Computed values

1. lithium barium indium oxide LiBa₂InO₄ (Fddd, orthorhombic): PBE formation energy -1.9 eV per atom
2. Ba2Hg3O4I2 (C2/m): r2SCAN density 7.08 g/cm³, cohesive energy 3.16 eV/atom
3. cesium mercury chloride CsHgCl₃ (P4/mmm, tetragonal): HSE06 volume 32 Å³ per atom; vs observed: CsHgCl3 (P21/c): volume = 31.11 Å³/atom (diffraction)
4. SiCl₂ (R-3, rhombohedral): r2SCAN+D4 magnetic moment 0.0 μB per atom
5. MnFeIr4 (P4/mmm): r2SCAN volume 14 Å³ per atom
6. ordered Rb₀.₅Li₀.₅NO₃ (P1, triclinic): r2SCAN volume 15 Å³ per atom
7. strontium manganese palladium arsenide SrMnPdAs₂ (P4/mmm, tetragonal): r2SCAN density 6.22 g/cm³, energy above competing phases 39 meV/atom, cohesive energy 3.82 eV/atom, states at Fermi level 0.25 per eV per atom
8. NaYTe2 (I41/amd): r2SCAN+rVV10 volume 31 Å³ per atom
9. BaHgF4 (I4/mcm): HSE06 theoretical band gap 4.3 eV
10. barium thorium sulfide BaThS₆ (Pm-3, cubic): r2SCAN magnetic moment 0.0 μB per atom
11. Rb3Mn2F7 (I4/mmm): r2SCAN+U formation energy -3.0 eV per atom
12. hexagonal Mn₃Ge: r2SCAN largest atomic moment 3.67 μB, magnetisation 0.56 T, size of the spin polarisation at Fermi level 27 %, lead of parallel spins over the best other order -88 meV per magnetic atom; vs observed: ordered moment = 2.4 μB (D0_19, for Mn, 77 K, composition Mn3.4Ge); Mn3Ge (D0_22, I4/mmm): saturation magnetisation = 0.09 T (298 K)
13. U2ScSb3As2 (I4/mmm): r2SCAN+rVV10 formation energy -0.8 eV per atom
14. lanthanum iron oxide LaFeO₄ (I4₁/amd, tetragonal), double counting: following, kelvin: 600: PBEsol+DMFT at 600 K, paramagnetic gap of the paramagnet by DMFT 0.4 eV, paramagnet's largest lasting local moment along one axis by DMFT 2.7 μB, largest instantaneous local moment along one axis by DMFT 3.02 μB
15. cerium manganese germanide CeMnGe (P4/nmm, tetragonal): r2SCAN largest atomic moment 3.80 μB, magnetisation 0.00 T, size of the spin polarisation at Fermi level 0.0 %, lead of parallel spins over the best other order -121 meV per magnetic atom; vs observed: ordered moment = 3.15 μB (for Mn, 2 K, neutron powder diffraction)
16. magnesium copper arsenide MgCuAs (Cmcm, orthorhombic): PET-MAD, harmonic (on a structure that the potential relaxed and DFT didn't) lowest optical phonon at Γ (negative if imaginary) by a learned potential 40 cm⁻¹, highest phonon at Γ without the LO shift by a learned potential 300 cm⁻¹, lowest phonon among the waves that double the cell (negative if imaginary) by a learned potential 21 cm⁻¹, most imaginary phonon (negative, or 0 if there is none) by a learned potential 0 cm⁻¹, top of the phonon spectrum by a learned potential 303 cm⁻¹, mean phonon frequency by a learned potential 158 cm⁻¹